[HSE06 hybrid DFT] La4PS7 (space group P-4m2): calculated VBM–CBM gap = 0.0 eV
[PET-MAD-S 1.6 (machine-learned potential)] Ga5AlN3P3 (space group Cm): heat of formation = -0.5 eV atom⁻¹
[RPA@PBEsol] Ni8N (space group Fm-3m), ferromagnetic (111) sheets with alternating magnetization (remark: doubtful: it includes the strain energy of another functional's geometry): total energy relative to the FM-initialised calculation = 4.07 meV per Ni atom
[r2SCAN meta-GGA] Be2Cd3SSe4 (space group I-4m2), (001) biaxial strain, ε = +1.5%: electron effective mass m* = 0.16 m_0
[r2SCAN+SOC] ZrTa2Fe3 (space group P4/mmm), ferromagnetic (110) sheets with alternating magnetization: mean density of states in a window of roughly ±0.4 eV centred on EF = 0.738 states/eV per atom, largest local magnetic moment (spin contribution) = 1.281 μ_B, largest single-atom μ_orb (magnitude) = 0.029 μ_B
[TASK] SiBr4 (space group I-43m), at 0.5 GPa: hole eff. mass (directional harmonic avg.) = 1.773 m_0
[MACE-MPA-0 (machine-learned potential)] FeWP2 (space group P-6m2): K0 = 243 GPa
[HISS] B2 CoGa (space group Pm-3m): volume = 11 Å³ per atom [experiment: volume 11.98 Å³/atom (diffraction)]
[HSE06 hybrid DFT] CuCrTe2 (space group R-3m), at 2 GPa: net magnetic moment μ = 0.8 Bohr magnetons per atom
[DFT-LDA] Nb3AlN2 (space group P63/mmc), (0001) biaxial strain, ε = -1%: calculated VBM–CBM gap = 0.0 eV
[r2SCAN meta-GGA] Ti2TaSn (space group P42/mmc): volume = 18 Å³ per atom
[r2SCAN meta-GGA] Y4IrSe3 (space group Cmmm): heat of formation = -1.8 eV atom⁻¹
[PBE0] C20H18 (space group C2), at 4.5 GPa: calculated direct band gap = 4.678 eV
[SevenNet-0 (machine-learned potential)] Ti5Ni3 (space group P4/mmm), -2.4% biaxial strain in the (001) plane: E(ε) − E(0) = 6.071 meV atom⁻¹, mean in-plane stress σ∥ (positive = tensile) = -2.627 GPa
[r2SCAN meta-GGA] FeCoNi2 (space group I4/mmm), (001) biaxial strain, ε = -2.4%: (001) out-of-plane strain = 2.221 %
[r2SCAN meta-GGA] Nb2Ni (space group P4/nmm), keeping the Nb2Pd lattice: mean density of states in a window of roughly ±0.2 eV centred on EF = 0.998 states/eV per atom